Computed values

In experiments on SrO (Fm-3m), the smallest direct gap is 5.79 eV (at X, at an unstated temperature, by optical measurements, on a single crystal). At the HSE06 level, rock salt strontium oxide [Fm-3m, No. 225] shows a computed least direct gap of 4.88 eV.
At the HSE06 level, KAlF4 [Amm2] shows a computed least direct gap of 9.64 eV.
At the HSE06 level, Cs2Ga2As2O7 [P-3m1] shows a computed least direct gap of 5.49 eV.
According to HSE06, SrSn2As2 [R-3m, No. 166] has a computed least direct gap of 0.05 eV and a density of 5.64 g/cm³.
At the r2SCAN+rVV10 level, LiCaN [Pnma] shows a computed least direct gap of 1.89 eV.
According to HSE06, Ca2ThP2Br2 [R-3m, No. 166] has a computed least direct gap of 2.02 eV.
According to HSE06, Cs4BaI6 [C2/m] has a computed least direct gap of 5.07 eV.
At the HSE06 level, Rb2Ti2O5 [C2/m] shows a computed least direct gap of 5.14 eV.